DFT results

At the r2SCAN meta-GGA level, VCrAlC (P-3m1) shows a magnetic moment of 0.00 Bohr magnetons per atom.
According to r2SCAN meta-GGA, UAl$_5$ (Cmmm, orthorhombic) has a K$_0$ of 84 GPa.
At the r2SCAN meta-GGA level, Ca$_3$Ni$_7$B$_2$ (R-3m, rhombohedral) shows a K$_0$ of 114 GPa.
At the r2SCAN meta-GGA level, the CaPt$_3$(110) surface (Pm-3m, cubic) shows a γ$_{surf}$ of 1.40 J m-2.
According to r2SCAN meta-GGA, the (101) surface of CuPS3 (P42/mnm) (remark: on (101), next to P and S) has an activation barrier E$_a$ for dissociative adsorption of H$_2$(g) calculated with the r2SCAN functional of 1.482 eV, an E$_{ads}$(dissociated H$_2$, adjacent fragments, r2SCAN) of -0.04 eV and an energy of the H$_2$ dissociation transition state with the r2SCAN functional of 1.48 eV.
At the r2SCAN+rVV10 level, LaNiI (P-3m1, trigonal) shows a density of 6.12 g/cm³, an energy above the lowest-energy combination of other phases of 31 meV per atom and a cohesive energy (E$_{coh}$) of 4.49 eV/atom.
At the r2SCAN meta-GGA level, La$_3$HgO$_2$ (P-3m1, trigonal) shows a site magnetic moment (max.) of 0.13 μB, a saturation magnetic polarisation J$_s$ of 0.11 T and an abs(P(E$_F$)) of 15 %.
According to r2SCAN meta-GGA, Lu$_2$H$_3$As$_3$O$_9$ (Pnma, orthorhombic) has a density of 6.02 g/cm³, an energy above the lowest-energy combination of other phases of 278 meV per atom and a cohesive energy (E$_{coh}$) of 4.69 eV/atom.
At the r2SCAN+rVV10 level, the Zr$_3$As(210) surface (P4$_2$/n, tetragonal) shows a work function Φ of 3.30 eV.
According to r2SCAN meta-GGA, a neutral oxygen monovacancy (V$_{O}$) in ZnCr$_2$O$_4$ (Fd-3m, cubic) (O-rich limit) has a defect formation enthalpy ΔH$_f$ of 5.26 eV.
At the r2SCAN meta-GGA level, Sc$_6$Se$_5$ (C2/m, monoclinic) shows a shear modulus of 38 GPa and an E of 98 GPa.
At the r2SCAN+rVV10 level, antiperovskite Ca$_3$BiN (Pm-3m, cubic) shows an electron band mass of 0.27 m0.
According to r2SCAN+rVV10, the Cu$_2$SnSe$_2$S(13-1) surface (Cc, monoclinic) has a γ$_{surf}$ of 0.47 J m-2.
According to band alignment in G0W0 (on r2SCAN's bands), the Ca$_2$SbH(001) surface (P4/nmm, tetragonal) has a G0W0 ionization potential of 3.92 eV, a depth of the G0W0 quasiparticle conduction band edge below the vacuum level of 2.40 eV, an E$_v$(InP) − E$_v$ (G0W0, lowest-energy facet) of -2.06 eV, a lower of the electron and hole barriers from InP (G0W0) of -2.06 eV and a G0W0 conduction band offset relative to InP for the most stable surface of 2.13 eV.
At the HSE06 with spin-orbit coupling where it matters, at 300 K level, zinc-blende GeSi (F-43m) shows a density of states effective mass of holes calculated with the HSE06 hybrid functional of 0.53 m0.
According to HSE06 hybrid DFT, In$_5$As$_3$Se$_3$ (Cm, monoclinic) has a calculated direct band gap of 1.01 eV, a calculated electronic band gap E$_g$ with SOC included of 0.89 eV, a density of 5.28 g/cm³ and an energy above the lowest-energy combination of other phases of 15 meV per atom.
According to r2SCAN meta-GGA, GdNiO3 (Pnma) has a density of 8.17 g/cm³, an energy above the lowest-energy combination of other phases of -66 meV per atom, a cohesive energy (E$_{coh}$) of 5.90 eV/atom and an electronic DOS g(E$_F$) of 0.11 per eV per atom.
At the G₀W₀@r2SCAN (with r2SCAN's spin-orbit coupling added) level, NaSr4B3N6 (Im-3m) shows a calculated E$_g$,dir − E$_g$ (G0W0+SOC) of 0.85 eV.
According to r2SCAN meta-GGA, Ni3Ga (Pm-3m) has a density of 9.22 g/cm³, an energy above the lowest-energy combination of other phases of -24 meV per atom, a cohesive energy (E$_{coh}$) of 4.46 eV/atom and an electronic DOS g(E$_F$) of 0.51 per eV per atom.
At the DD-r2SCANH with spin-orbit coupling level, Cu$_2$ZrSe$_3$ (C2/m, monoclinic) shows an offset of the lowest direct gap above the band gap computed with DD-r²SCANH of 0.24 eV.
According to r2SCAN meta-GGA, CdZnO$_2$ (I-42d, tetragonal) has a density of 6.30 g/cm³, an energy above the lowest-energy combination of other phases of 56 meV per atom and a cohesive energy (E$_{coh}$) of 3.45 eV/atom.
According to HSE06 hybrid DFT, Ga3AlO6 (R-3) has a calculated direct band gap of 5.45 eV, a density of 5.91 g/cm³ and an energy above the lowest-energy combination of other phases of 29 meV per atom. Experiment gives Al0.5Ga1.5O3 (alloy, monoclinic beta, C2/m) a band gap of 5.15 eV (film, XPS energy loss onset).
At the a Pourbaix diagram (r2SCAN, with tabulated energies of ions and oxides) level, perovskite YGaO$_3$ (pH: 7) shows a thermodynamic driving force for aqueous decomposition at pH 7 and a potential of 1.23 V of 0.08 eV/atom, an atomic fraction lost to dissolution or gas evolution at pH 7 and 1.23 V (excluding O and H) of 50 % and a PBR based on oxygen-containing solid products (pH 7, 1.23 V) of 0.5.
According to r2SCAN meta-GGA, the (001) surface of Ti3MoIr (I4mm) has a γ$_{surf}$ of 1.99 J m-2.